{"formula": "MgRh2NiC", "sg": "P4/mmm", "case": "-1.6% biaxial strain in the (110) plane", "xc": "PBEsol", "average volume per atom [Å^3/atom]": 12}
{"formula": "AgHfVO5", "sg": "C2/c", "xc": "HISS", "average volume per atom [Å^3/atom]": 14}
{"formula": "monoclinic ordered HgTeSe0.5S1.5", "sg": "Cm", "xc": "rVV10", "average volume per atom [Å^3/atom]": 27}
{"formula": "tetragonal Fr2AgYBr2Cl4", "sg": "I4/mmm", "xc": "PBEsol", "average volume per atom [Å^3/atom]": 31}
{"formula": "ReO3-type WO3", "case": "under biaxial strain of +1.2% in the (111) plane", "xc": "PBEsol+SOC", "average volume per atom [Å^3/atom]": 14, "observed": "unstrained WO3 (P21/c): volume 13.24 Å³/atom (diffraction)"}
{"formula": "tetragonal NbRh2Al3", "sg": "P4/mmm", "xc": "r2SCAN+rVV10", "average volume per atom [Å^3/atom]": 14}
{"formula": "orthorhombic Ba2CuO3", "sg": "Immm", "case": "under biaxial strain of +1.5% in the (001) plane", "xc": "PBEsol", "average volume per atom [Å^3/atom]": 17}
{"formula": "hexagonal CsMgCl3", "xc": "LDA", "average volume per atom [Å^3/atom]": 25}
{"formula": "tetragonal AgGa3As2Se2", "sg": "P-4m2", "case": "under biaxial strain of +1.2% in the (110) plane", "xc": "SCAN", "average volume per atom [Å^3/atom]": 24}
{"formula": "tetragonal ordered Cs0.5K0.5AlPb", "sg": "P4mm", "xc": "PBEsol", "average volume per atom [Å^3/atom]": 34}
{"formula": "tetragonal HfVGa", "sg": "P4/nmm", "xc": "HISS", "average volume per atom [Å^3/atom]": 17}
{"formula": "trigonal ordered PtSe1.2Te0.8", "sg": "P3m1", "case": "pressurized to 0.5 GPa", "xc": "HSE06+D3(BJ)", "average volume per atom [Å^3/atom]": 20}
{"formula": "LaMn2O6", "sg": "P-31m", "xc": "SevenNet-0 (machine-learned potential)", "average volume per atom [Å^3/atom]": 13}
{"formula": "tetragonal AgInTe2", "sg": "I-42m", "xc": "vdW-DF2", "average volume per atom [Å^3/atom]": 40, "observed": "AgInTe2 (I-42d): volume 33.02 Å³/atom (diffraction)"}
{"formula": "tetragonal ordered Sr0.5Ca0.5O", "sg": "P4/mmm", "xc": "SevenNet-l3i5+D3(BJ) (machine-learned potential)", "average volume per atom [Å^3/atom]": 16}
{"formula": "tetragonal YNb2Al4", "sg": "I4/mmm", "xc": "r²SCAN", "average volume per atom [Å^3/atom]": 19}
{"formula": "rhombohedral ordered In0.2Ga0.8P0.4Sb0.6", "sg": "R3m", "xc": "LDA", "average volume per atom [Å^3/atom]": 26}
{"formula": "trigonal ordered Sc0.25In0.25Ga0.5N", "sg": "P3m1", "case": "pressurized to 4.5 GPa", "xc": "r²SCAN", "average volume per atom [Å^3/atom]": 13}
{"formula": "In3GaPSb3", "sg": "R3m", "xc": "HSE06", "average volume per atom [Å^3/atom]": 31}
{"formula": "tetragonal GdCuOSe", "sg": "P4/nmm", "case": "+2.25% uniaxial deformation along [100]", "xc": "HSEsol", "average volume per atom [Å^3/atom]": 16}
{"formula": "CaY4", "sg": "I4/m", "xc": "r²SCAN", "average volume per atom [Å^3/atom]": 35}
{"formula": "orthorhombic Zr2Ti3VO2", "sg": "Imm2", "case": "-2.4% uniaxial deformation along [010]", "xc": "PET-MAD-S 1.6 (machine-learned potential)", "average volume per atom [Å^3/atom]": 14}
{"formula": "Fe3PtNi2", "sg": "P3m1", "xc": "EAM (force field)", "average volume per atom [Å^3/atom]": 12}
{"formula": "cubic ordered Mg0.25Zn0.75O", "sg": "P-43m", "case": "-1.5% uniaxial deformation along [001]", "xc": "r²SCAN", "average volume per atom [Å^3/atom]": 12}
{"formula": "trigonal ordered GaP0.5As0.25Sb0.25", "sg": "P3m1", "xc": "GFN1-xTB (tight binding)", "average volume per atom [Å^3/atom]": 24}
{"formula": "monoclinic Ba2CdB2O6", "sg": "C2/m", "xc": "HSE06", "average volume per atom [Å^3/atom]": 14}
{"formula": "Hg3ZnTe4", "sg": "Amm2", "xc": "PBEsol", "average volume per atom [Å^3/atom]": 33}
{"formula": "monoclinic ordered Sn0.2Si0.4Ge0.4", "sg": "Cm", "case": "pressurized to 0.5 GPa", "xc": "PET-OMAD-S (machine-learned potential)", "average volume per atom [Å^3/atom]": 23}
{"formula": "Pb4Si3C", "sg": "P3m1", "xc": "PET-OMAD-S (machine-learned potential)", "average volume per atom [Å^3/atom]": 27}
{"formula": "rhombohedral ordered In0.2Sc0.2Al0.6N", "sg": "R3m", "case": "+2.4% uniaxial deformation along [0001]", "xc": "r2SCAN+D3(BJ)+SOC", "average volume per atom [Å^3/atom]": 12}
{"formula": "rhombohedral BaPtZnIn", "sg": "R3m", "case": "+1.5% uniaxial deformation along [0001]", "xc": "HSE06", "average volume per atom [Å^3/atom]": 27}
{"formula": "rhombohedral ordered SnSi1.5Ge0.5C2", "sg": "R3m", "xc": "optB88-vdW", "average volume per atom [Å^3/atom]": 15}